Simulation summary

GGA-PBEsol run on tetragonal SrSnN2 [I-42d], constrained to the CaSnN2 lattice (remark: without LO-TO splitting) finished: highest optical phonon frequency at Γ = 731 cm⁻¹
PET-OMAD-S (machine-learned potential) run on triclinic AgSnF6 [P-1] (remark: without LO-TO splitting) finished: highest optical phonon frequency at Γ = 579 cm⁻¹
rigid-ion Morse (force field) run on α-SrSiO3 [C2/c], +1.6% biaxial strain in the (100) plane, other dimensions held (remark: without LO-TO splitting) finished: highest optical phonon frequency at Γ = 998 cm⁻¹
GGA-PBEsol run on hexagonal Re3SnGe2 [P6/mmm] (remark: without LO-TO splitting) finished: highest optical phonon frequency at Γ = 261 cm⁻¹
r²SCAN run on monoclinic CaGaH5 [P2_1] (remark: without LO-TO splitting) finished: highest optical phonon frequency at Γ = 1972 cm⁻¹
r²SCAN run on rhombohedral ordered CaS0.5Te0.5 [R3m] (remark: without LO-TO splitting) finished: highest optical phonon frequency at Γ = 257 cm⁻¹
r²SCAN run on tetragonal LaCuAl2Ga [I4mm], under biaxial strain of +3% in the (001) plane (remark: without LO-TO splitting) finished: highest optical phonon frequency at Γ = 280 cm⁻¹
GGA-PBEsol run on SrLaAu2P2 [P-3m1], -3.6% uniaxial strain along [11-20] (remark: without LO-TO splitting) finished: highest optical phonon frequency at Γ = 282 cm⁻¹
vdW-DF3-opt2 run on hexagonal boron trichloride [P6_3/m] (remark: without LO-TO splitting) finished: highest optical phonon frequency at Γ = 900 cm⁻¹
HSE run on rhombohedral CsRbK2ZnSb2 [R3m] (remark: without LO-TO splitting) finished: highest optical phonon frequency at Γ = 278 cm⁻¹
PET-OMat-S (machine-learned potential) run on rhombohedral CrMo4 [R-3m] (remark: without LO-TO splitting) finished: highest optical phonon frequency at Γ = 234 cm⁻¹
PET-OMAD-S (machine-learned potential) run on BaCuZn2 [R3m] (remark: without LO-TO splitting) finished: highest optical phonon frequency at Γ = 208 cm⁻¹
r²SCAN run on orthorhombic ordered Ge0.5Si0.5O2 [Cmmm], at a pressure of 3 GPa (remark: without LO-TO splitting) finished: highest optical phonon frequency at Γ = 920 cm⁻¹
HSE run on Rh5Cu [P4/mmm] (remark: without LO-TO splitting) finished: highest optical phonon frequency at Γ = 253 cm⁻¹
PET-OMat-S (machine-learned potential) run on orthorhombic NbCuNi6 [Cmmm], at a pressure of 2 GPa (remark: without LO-TO splitting) finished: highest optical phonon frequency at Γ = 275 cm⁻¹
DFT-LDA run on rhombohedral Pb2SnBr6 [R-3m], at a pressure of 3 GPa (remark: without LO-TO splitting) finished: highest optical phonon frequency at Γ = 180 cm⁻¹
GGA-PBEsol run on CsCl-type RhMg [Pm-3m] (remark: without LO-TO splitting) finished: highest optical phonon frequency at Γ = 288 cm⁻¹
r²SCAN+D3(BJ)-ATM run on KRb3AuICl2 [Pm] (remark: without LO-TO splitting) finished: highest optical phonon frequency at Γ = 137 cm⁻¹
PET-MAD-S 1.6 (machine-learned potential) run on Pb3MgS4 [R-3m] (remark: without LO-TO splitting) finished: highest optical phonon frequency at Γ = 302 cm⁻¹
PET-MAD-S 1.6 (machine-learned potential) run on rhombohedral ordered Ba0.5Sr0.5F [R-3m], under biaxial strain of +3% in the (0001) plane (remark: without LO-TO splitting) finished: highest optical phonon frequency at Γ = 275 cm⁻¹
SevenNet-l3i5 (machine-learned potential) run on tetragonal CaYZn [I4mm] (remark: without LO-TO splitting) finished: highest optical phonon frequency at Γ = 139 cm⁻¹
PET-OMat-S (machine-learned potential) run on hexagonal Ba2PdCuP2 [P-6m2] (remark: without LO-TO splitting) finished: highest optical phonon frequency at Γ = 262 cm⁻¹
GGA-PBEsol run on monoclinic ordered GeS0.5Te0.5 [Cm], under biaxial strain of +0.5% in the (001) plane (remark: without LO-TO splitting) finished: highest optical phonon frequency at Γ = 209 cm⁻¹
DFT-LDA run on hexagonal SrCuSb [P-6m2] (remark: without LO-TO splitting) finished: highest optical phonon frequency at Γ = 217 cm⁻¹
SG4 run on cubic MgPtCuIn [F-43m] (remark: without LO-TO splitting) finished: highest optical phonon frequency at Γ = 262 cm⁻¹
r²SCAN run on cristobalite-type germanium dioxide [P4_12_12], +1.5% axial strain in the [100] direction (remark: without LO-TO splitting) finished: highest optical phonon frequency at Γ = 952 cm⁻¹ [experimental value: unstrained GeO2 (rutile, P42/mnm): highest zone-centre phonon = 870 cm⁻¹ (single crystal, nonpolarized backscattering Raman)]
r²SCAN run on tetragonal SrAl2Te4 [P4/nbm], under biaxial strain of -1% in the (110) plane (remark: without LO-TO splitting) finished: highest optical phonon frequency at Γ = 371 cm⁻¹
CHGNet 0.3.0 (machine-learned potential) run on orthorhombic TiFeO3 [Amm2] (remark: without LO-TO splitting) finished: highest optical phonon frequency at Γ = 495 cm⁻¹ [experimental value: TiFeO3 (ilmenite, R-3): highest zone-centre phonon = 681.7 cm⁻¹ (300 K, Raman spectroscopy)]
r²SCAN run on hexagonal KAgF2 [P6_3/mmc], under biaxial strain of +1.5% in the (11-20) plane (remark: without LO-TO splitting) finished: highest optical phonon frequency at Γ = 346 cm⁻¹
DFT-LDA run on IO2F [Cc] (remark: doubtful: it relaxed to a cell whose proportions differ from the given one's by over 8%; without LO-TO splitting) finished: highest optical phonon frequency at Γ = 748 cm⁻¹
r²SCAN run on orthorhombic yttrium oxide [Pbcn] (remark: without LO-TO splitting) finished: highest optical phonon frequency at Γ = 574 cm⁻¹ [experimental value: Y2O3 (Ia-3): highest zone-centre phonon = 592 cm⁻¹ (powder, Raman)]
r²SCAN run on rhombohedral PbSnTe2 [R3m], -2.4% axial strain in the [1-100] direction (remark: without LO-TO splitting) finished: highest optical phonon frequency at Γ = 142 cm⁻¹ [experimental value: unstrained Pb0.5Sn0.5Te (alloy, cubic rocksalt, Fm-3m): highest zone-centre phonon = 29.04 cm⁻¹ (5 K, inelastic neutron scattering)]